First-principles data

ordered SnSe0.75S0.25 (R-3m, rhombohedral) by r²SCAN+rVV10 => shear modulus 17 GPa, Young's modulus 43 GPa
LiFeVO4 (Pnma) by r²SCAN+U => bulk modulus 85 GPa
As1 Nb1 O5 (Pna21, orthorhombic) by r²SCAN => density 3.83 g/cm³, energy above competing phases 7 meV/atom, cohesive energy 5.46 eV/atom
Zn2Ti3O8 (R-3m) by HSE06 => theoretical band gap 3.91 eV
Pd2In3Sn (Pn-3m) by r²SCAN => volume 21.9 Å³ per atom
Ca21HgSn6Te28 (R-3) by r²SCAN => shear modulus 24 GPa, Young's modulus 61 GPa
(0001) Au2 C3 V4 surface (P-3m1, trigonal) by r²SCAN => surface energy 0.96 J/m²
SrBi3 (Pm-3m) by r²SCAN+rVV10 => theoretical band gap 0.00 eV [expt.: band gap = 0 eV (a metal, no gap)]
chalcopyrite magnesium silicon arsenide, H in an interstitial position (H_i) by r²SCAN, against HSE06's band edges => defect's donor level, below the conduction-band bottom 0.74 eV, defect's deepest level, from the nearer band edge 0.74 eV, defect's acceptor level, above the valence-band top 1.08 eV, formation energy of interstitial H⁺ at the valence-band top 0.79 eV
titanium dioxide (C2/m, monoclinic) by r²SCAN => bulk modulus 97 GPa [expt.: TiO2 (phase not stated): bulk modulus = 208 GPa]
Cd1 Mg2 O3 (P-3m1, trigonal) by r²SCAN => density 5.51 g/cm³, energy above competing phases 56 meV/atom, cohesive energy 4.52 eV/atom
(1 0 0) Ca1 Cu5 O12 V2 surface (P21/m, monoclinic) by r²SCAN => ionization potential 6.29 eV